First-principles data

crystal; symmetry; observed; method; remark; calculated band gap [eV]
tetragonal scheelite BiVO4; -; -; an optimally tuned hybrid with spin-orbit coupling; -; 3.2
Sb2Se3; P-3m1, #164; Sb2Se3 (orthorhombic, Pnma): band gap 1.2 eV (0 K, approximate); r2SCAN+rVV10; -; 0.3
Mg8Mn3O11; R-3m, #166; -; HSE06; -; 4.1
HgAsO3; P-31m, #162; -; r²SCAN; -; 1.9
HfBe2; P6/mmm, #191; -; r²SCAN; -; 0.0
Hg27S26Br; F-43m, #216; -; HSE06; -; 0.0
MgIn2GeN4; I-42m, #121; -; HSE06; -; 1.9
SrAg2SiSe4; I222, #23; -; DD-r2SCANH with spin-orbit coupling; -; 1.3
KSn3As3; Pnma, #62; -; r2SCAN+rVV10; -; 0.7
Li9AgCd2; P-3m1, #164; -; PBEsol; -; 0.0
La5Pb4; Pnma; -; r2SCAN+rVV10; -; 0.0
RbSmGeSe4; P212121; band gap 2.2 eV; r2SCAN+rVV10; 4f levels left out; 2.0
Mg7OsBe8Si16P32; P1, #1; -; r2SCANh; -; 0.7
K2(H3PO4)(SeO4); Pc, #7; -; HSE06; -; 6.4
Mg3V2O8; Cmce, #64; optical gap 3.85 eV (fundamental absorption boundary, optical absorption); an optimally tuned hybrid; -; 5.8
CoB; Pnma, #62; band gap 0 eV (a metal, no gap); HSE06; -; 0.1